Computed values

Crystal; Space group; System; Method; Remark; Result; measured
SnGeSeTe; Pmm2; +0.75% biaxial strain in the (001) plane; GGA-PBEsol; -; volume 27.6 Å^3/atom; -
PbSrRu2O6; Imm2; -; SevenNet-l3i5 (machine-learned potential); -; "shear modulus (VRH average) 44.68 GPa; polycrystalline Young's modulus (Hill) 123.1 GPa"; -
Ru2CoNi; Fm-3m; under 6 GPa; GGA-PBEsol; -; "spin polarization near the Fermi level -44.04 %; maximum local spin moment 1.524 Bohr magnetons"; -
NaHZnSiO4; P212121; +2.25% equibiaxial strain in (100); GLLB-SC; -; theoretical smallest direct gap 6.665 eV; -
Cd5ZnS5Se; P31m; -; r²SCAN; -; "ρ 4.821 g/cc; mean nearest-neighbor separation 2.468 Å; cell parameter a 7.142 Å; lattice parameter c 6.759 Å; mean bond length between the Zn site and its 4 nearest neighbours 2.385 Å"; -
ordered Mg0.5Cd0.5S0.5Se0.5; R3m; -; GGA-PBEsol; -; ΔE_f -0.93 eV/atom; -
BaAuInAs2; P3m1; -3% axial strain in the [0001] direction; GGA-PBEsol; -; volume 26.6 Å^3/atom; -
RbCa4AsO3; P-6m2; -; revTPSS; doubtful: it includes the strain energy of another functional's geometry; ΔE_f -1.91 eV/atom; -
CdZnAsI; R3m; -3% equibiaxial strain in (0001); GGA-PBEsol; -; "elastic strain energy 19.09 meV atom⁻¹; average in-plane stress (σ_xx + σ_yy)/2 (tensile > 0) -3.400 GPa"; -
LiC; Immm; +2.4% equibiaxial strain in (001); CHGNet 0.3.0+D3(BJ) (machine-learned potential); -; "elastic strain energy 4.071 meV atom⁻¹; average in-plane stress (σ_xx + σ_yy)/2 (tensile > 0) 2.206 GPa"; -
Ti4CrAlN2; P-6m2; +1% uniaxial strain along [0001]; WC; -; "density of states within about 0.2 eV of the Fermi energy 0.648 states/eV per atom; spin polarization near the Fermi level 1.03 %; maximum local spin moment 2.484 Bohr magnetons"; -
lead ferrotantalate; Pmm2; under 1.5 GPa; GGA-PBE; -; volume 13.1 Å^3/atom; -
Pd6SiGe2; P-6; -; GGA-PBE; -; density of states within about 0.2 eV of the Fermi energy 0.245 states/eV per atom; -
ScYAlN3; P3m1; -; GGA-PBE; -; electron effective mass m* 0.29 mₑ; -
ordered Ba0.5Sr0.5TiO3; I4mm; -1.2% equibiaxial strain in (001); GGA-PBE; -; volume 12.8 Å^3/atom; -
R8 Si; R-3; +2% biaxial strain in the (0001) plane; GGA-PBE; -; volume 18.7 Å^3/atom; unstrained Si (Fd-3m): volume = 20.02 Å³/atom (298 K, diffraction)
ZrVWC2; R3m; -; GGA-PBEsol; -; "cell parameter a 3.092 Å; lattice parameter c 21.73 Å; ρ 9.690 g/cc; mean nearest-neighbor separation 2.124 Å; shortest Zr–X distance (X in the first shell) 2.224 Å; maximum first-shell bond length around zirconium 2.224 Å"; -
Zr3Si3N8; R3; +1.6% axial strain in the [0001] direction; TPSS; -; theoretical smallest direct gap 2.485 eV; -
Al3V3N8; Pm; -; GGA-PBE; -; theoretical E_g 0.78 eV; -
Sc5YN6; P4/mmm; -; vdW-DF-cx; "doubtful: differences from other cells or methods may come from unequal k-meshes, smearings or other settings; without LO-TO splitting"; highest phonon wavenumber at q = 0 (without LO–TO splitting) 613 cm^-1; -
B1 lutetium monosulfide; -; -; GGA-PBEsol; -; "cell parameter a 5.307 Å; ρ 9.198 g/cc; mean nearest-neighbor separation 2.654 Å; d_min(Lu–any atom) 2.654 Å"; a = 5.323 Å (cubic)
TiWO5; Pmc21; -; GGA-PBE; doubtful: it includes the strain energy of another functional's geometry; ΔE_f -2.37 eV/atom; -
β-ThNi2P2; -; -; SevenNet-l3i5 (machine-learned potential); -; volume 15.2 Å^3/atom; -
Cu6TaVSe8; P-4m2; -2% equibiaxial strain in (001); GGA-PBEsol; -; "directionally averaged hole effective mass (harmonic mean) 0.555 mₑ; elastic strain energy 5.560 meV atom⁻¹; average in-plane stress (σ_xx + σ_yy)/2 (tensile > 0) -2.020 GPa"; -